Simulation summary

Q: What does DFT (LDA) give for SiGeN₂O (P2₁)?
A: The volume is 12.4 A^3/atom.

Q: What does r2SCAN+rVV10 give for a sheet of MoSeS (C2/m) (2 layers)?
A: The EA is 4.14 eV.

Task: estimate the DFT-PBEsol result for a (0001)-oriented Fe₂O₃ surface (R-3c) (d_slab = 4.4 Å) (remark: doubtful).
Answer: electronic density of states near the Fermi level (within about 0.2 eV) 0.822 states/eV per atom, spin polarization near the Fermi level 26.31 % and largest on-site spin moment 2.405 Bohr magnetons

Task: estimate the DFT-PBE result for a (010)-oriented HfZrTiN₃ surface (Imm2) (d_slab = 4.5 Å).
Answer: vacuum work function 2.73 eV

Task: estimate the DFT-r2SCAN result for a neutral Bi antisite on the Sb site in a sheet of BiSbTe₃ (20-atom cell, chemical potentials of the pure elements) (remark: doubtful: it includes the strain energy of another functional's geometry).
Answer: E_f -0.36 eV

Task: estimate the DFT-r2SCAN result for ScIn2GaO6 (R3).
Answer: m_e* 0.29 m_e

Q: What does DFT-PBEsol give for a (001)-oriented NaCl-type GdN surface (d_slab = 12.2 Å)?
A: The theoretical band gap E_g is 0.00 eV.
Experimentally, GdN (Fm-3m) has a band gap of 0.95 eV (film, 95 nm, optical absorption).

Task: estimate the DFT-PBE result for a (11-20)-oriented ordered In₀.₅Ga₀.₅N surface (P3m1) (d_slab = 5.1 Å).
Answer: E_surf 1.31 J m⁻²